{"compound": "NaCd", "space_group": "Pmmn, #59", "system": "+2.4% uniaxial strain along [100]", "method": "WC", "density of states within about 0.2 eV of the Fermi energy [states/eV per atom]": 0.401, "total energy per atom referenced to zero strain [meV/atom]": 1.829, "uniaxial stress (tension positive) [GPa]": 0.867}
{"compound": "CrAlBr6", "system": "freestanding sheet, on the lattice of CrFeBr6", "method": "PBE", "maximum atom-resolved spin moment [μ_B]": 2.967}
{"compound": "YScGa4N6", "space_group": "Cm, #8", "system": "-1.6% biaxial strain in the (100) plane", "method": "r2SCAN", "harmonic mean of the directional hole effective masses [m_0]": 2.221, "total energy per atom referenced to zero strain [meV/atom]": 5.072, "average in-plane stress (σ_xx + σ_yy)/2 (tensile > 0) [GPa]": -3.903}
{"compound": "MoSeTe", "space_group": "P63mc, #186", "method": "LDA", "remark": "doubtful: it includes the strain energy of another functional's geometry", "formation enthalpy [eV per atom]": -0.5}
{"compound": "RuPtCu2Al8", "space_group": "C222, #21", "method": "PBE", "formation enthalpy [eV per atom]": -0.4}
{"compound": "CdSn3O4", "space_group": "Cm, #8", "method": "rev-vdW-DF2", "mean atomic volume [Å^3/atom]": 17}
{"compound": "AgP2BiSe6", "system": "freestanding sheet, -3% biaxial strain in its plane", "method": "HSE06@PBE", "calculated E_gap [eV]": 2.4}
{"compound": "Bi5SbTe9", "system": "freestanding sheet", "method": "PBE", "remark": "doubtful", "harmonic mean of the directional hole effective masses [m_0]": 0.628}
{"compound": "MgAl4SnN6", "space_group": "Cm, #8", "method": "PET-OMAD-S (machine-learned potential)", "formation enthalpy [eV per atom]": -1.1}
{"compound": "PbO", "system": "freestanding sheet", "method": "HSE06", "E_vac − E_CBM [eV]": 1.7}
{"compound": "NaP2SbSe6", "space_group": "C2, #5", "method": "r²SCAN+D3(BJ)", "harmonic mean of the directional hole effective masses [m_0]": 1.050}
{"compound": "Rh3Pb2Se2", "space_group": "R-3m", "method": "r²SCAN+rVV10", "density of states within about 0.2 eV of the Fermi energy [states/eV per atom]": 0.432}
{"compound": "Sr2InTaO6", "space_group": "P4/mmm, #123", "experiment": "Sr2InTaO6 (P21/c): band gap 3.84 eV (powder, diffuse reflectance)", "method": "HSE06@PBE", "calculated smallest direct gap [eV]": 4.229}
{"compound": "Hf2Zr3TiN6", "space_group": "Cm, #8", "method": "PET-MAD-S 1.6 (machine-learned potential)", "formation enthalpy [eV per atom]": -1.9}
{"compound": "CuAu-ordered In0.5Ga0.5Sb", "system": "+1% biaxial strain in the (001) plane", "method": "LDA", "lattice parameter a [angstrom]": 4.455, "unit-cell parameter c [angstrom]": 6.171, "D_calc [g/cc]": 5.804, "mean nearest-neighbor separation [angstrom]": 2.682, "shortest Ga nearest-neighbour distance [angstrom]": 2.652, "maximum first-shell bond length around gallium [angstrom]": 2.652}
{"compound": "Ta2WCN2", "space_group": "P-6m2, #187", "method": "PBEsol", "density of states within about 0.2 eV of the Fermi energy [states/eV per atom]": 0.272, "unscreened plasma energy averaged over polarisation directions [eV]": 2.339, "in-plane Drude plasma frequency [eV]": 2.806, "direction-averaged ρλ [10⁻¹⁶ Ω m²]": 26.04, "ρ_0λ within the basal plane [10⁻¹⁶ Ω m²]": 18.01, "c-axis resistivity–mean free path product [10⁻¹⁶ Ω m²]": 239.7}